* Y2ScH3Te3 (space group P-62m): r²SCAN+rVV10 net magnetization 0.0 μB per atom
* titanium cobalt silicide (Ti4Co4Si7) (space group I4/mmm): r2SCAN cell volume per atom 13 Å³ per atom
* SrGe3Br6 (space group P3m1): r²SCAN+rVV10 net magnetization 0.0 μB per atom
* SmAu4Cd3 (space group Im-3m): r2SCAN (remark: 4f levels left out) calculated energy gap 0.0 eV
* manganese cobalt nickel silicide (Mn2Co3NiSi2) (space group P42/mcm): r2SCAN net magnetization 1.3 μB per atom
* cesium chromium chloride (CsCrCl3) (space group C2/c): r²SCAN+rVV10 ρ_calc 3.57 g/cm^3, signed distance to the hull of all other phases (positive above) -10 meV atom⁻¹, crystal binding energy relative to isolated atoms 3.58 eV per atom
* cobalt boride (Co2B) (space group I4/mcm): PBE cell volume per atom 9 Å³ per atom; vs experiment: volume = 8.85 Å³/atom (diffraction)
* ordered Cs0.5K0.5Cl (space group Fm-3m): r²SCAN0 net magnetization 0.0 μB per atom
* Th3NiIr2Ga3 intermetallic (space group P-62m): r2SCAN shear modulus 51 GPa, Young's modulus 135 GPa
* tellurite (TeO2): HSE06, on r²SCAN's cells HSE06 bandgap deformation potential dE_g/dlnV 2.73 eV
* barium neodymium manganese sulfide (BaNd2MnS5) (space group I4/mcm): HSE06 (remark: 4f levels left out) calculated minimum direct band gap 2.08 eV
* β-ErH2 (space group Fm-3m): PBE (remark: 4f moments left out) net magnetization 0.0 μB per atom
* PrPtSi (space group P63/mmc): PBE (remark: 4f moments left out) net magnetization 0.0 μB per atom
* copper iron fluoride (Cu3FeF6) (space group R-3): r²SCAN+U formation energy per atom -1.7 eV per atom
* ordered Mg0.5Cd0.5P4 (space group P-1): HSE06 calculated minimum direct band gap 1.21 eV
* Ca2FeO3Cl2 (space group C2/m): r²SCAN+U cell volume per atom 18 Å³ per atom
* Ba2CuO2Cl2 (space group P21/m): r²SCAN+rVV10 ρ_calc 4.72 g/cm^3, signed distance to the hull of all other phases (positive above) 89 meV atom⁻¹, crystal binding energy relative to isolated atoms 4.75 eV per atom
* KNiCoSe2 (space group C222): r2SCAN net magnetization 0.0 μB per atom
* Fe4Sb3S5 (space group P1): PBE shear modulus 82 GPa, Young's modulus 201 GPa
* Sr(IO3)2 (space group P-3): r²SCAN+rVV10 formation energy per atom -1.2 eV per atom; vs experiment: Sr(IO3)2 (P-1): formation enthalpy = -1019.2 kJ/mol, or -1.1737 eV/atom (298 K)
* lithium iron fluoride (LiFeF4) (space group I41/a): r²SCAN+U formation energy per atom -2.8 eV per atom
* Hg3Re2O8 (space group P-1), no spin: r²SCAN+rVV10 formation energy per atom -1.3 eV per atom
* defect chalcopyrite ZnAl2Te4: r²SCAN with spin-orbit coupling proportion of conduction band edge spin polarization along one axis, r2SCAN meta-GGA 50 %, valley splitting energy at the top of the valence band with the r2SCAN meta-GGA 0.000 meV
* Hf3Sn2S8 (space group R-3m): PBE formation energy per atom -1.2 eV per atom